First-principles data

Sr$_4$Ta$_3$VO$_{12}$ in Im-3m by r²SCAN+U => cell volume per atom 12.9 Å^3/atom
Rb2RhU3O12 in R-3m by r2SCAN => cell volume per atom 17.7 Å^3/atom
Y$_2$Mg$_2$Cu$_{15}$ in R-3m by r2SCAN => cell volume per atom 14.0 Å^3/atom
AgBeAsO$_4$ in I-4 by r2SCAN => cell volume per atom 12.5 Å^3/atom
CuSnAs$_2$ in Pmn2$_1$ by r2SCAN => cell volume per atom 23.7 Å^3/atom
Cr$_2$MnSnN in P4/mmm by r2SCAN => cell volume per atom 13.9 Å^3/atom
SrLa$_2$Sb$_2$ in P4/mbm by r²SCAN+rVV10 => cell volume per atom 33.7 Å^3/atom
K$_2$ZnPo$_2$ in Ibam by r²SCAN+rVV10 => cell volume per atom 37.2 Å^3/atom
RbPuSnCl$_6$ in P312 by r²SCAN+rVV10 => cell volume per atom 34.0 Å^3/atom
Ti$_9$ZnBi$_2$ in P4/mmm by r2SCAN => cell volume per atom 18.0 Å^3/atom
tetragonal Zr2Co5ZnB2 in P4/mbm, tetragonal by r2SCAN => cell volume per atom 11.5 Å^3/atom
NiFeV4O12 in C2 by r²SCAN+U => cell volume per atom 13.4 Å^3/atom
AgBi$_2$F$_8$ in C2/m by r2SCAN => cell volume per atom 13.9 Å^3/atom
NbFe$_3$Ga$_2$ in C2/m by r2SCAN => cell volume per atom 13.4 Å^3/atom
Cs$_2$HgF$_6$ in P6$_3$mc by r2SCAN => cell volume per atom 20.2 Å^3/atom
TlAc$_4$I$_5$ in C2/m by r²SCAN+rVV10 => cell volume per atom 43.7 Å^3/atom
V$_2$MoSn in P4/mmm by r2SCAN => cell volume per atom 15.8 Å^3/atom
Fr$_2$NpO$_3$ in Cmc2$_1$ by r²SCAN+U => cell volume per atom 25.2 Å^3/atom
CoF3 in C2/m by r²SCAN+U+rVV10 => cell volume per atom 12.7 Å^3/atom [experiment: CoF3 (R-3c): volume 12.09 Å³/atom (diffraction)]
Ra4PbO5 in I4 by r2SCAN => cell volume per atom 22.4 Å^3/atom
MgMnV$_5$O$_{12}$ in P1 by r²SCAN+U => cell volume per atom 12.3 Å^3/atom
Na$_2$UTiN$_4$ in P2/m by r2SCAN => cell volume per atom 12.9 Å^3/atom
LaBi$_3$O$_4$I$_4$ in Amm2 by r²SCAN+rVV10 => cell volume per atom 25.0 Å^3/atom
C$_{17}$H$_{14}$ClNO$_5$ in P-1 by r²SCAN+rVV10 => cell volume per atom 10.1 Å^3/atom
TlCuMnCl$_6$ in C2 by r²SCAN+U+rVV10 => cell volume per atom 26.2 Å^3/atom
Ca2LaZn2In2 in R-3m by r2SCAN => cell volume per atom 27.5 Å^3/atom
Y3Ni8In in R3m by r2SCAN => cell volume per atom 14.7 Å^3/atom
Hf$_2$ZrCo$_4$As$_4$ in Pm by r2SCAN => cell volume per atom 15.7 Å^3/atom
Sn$_2$(SO$_4$)$_3$ in P-1 by r2SCAN => cell volume per atom 13.7 Å^3/atom
Rb$_2$CeNpO$_6$ in Fm-3m by r2SCAN => cell volume per atom 16.3 Å^3/atom
BaYPd2P2 in P-3m1 by r2SCAN => cell volume per atom 21.5 Å^3/atom
Ir$_3$Zn$_7$ in C2/m by r2SCAN => cell volume per atom 13.6 Å^3/atom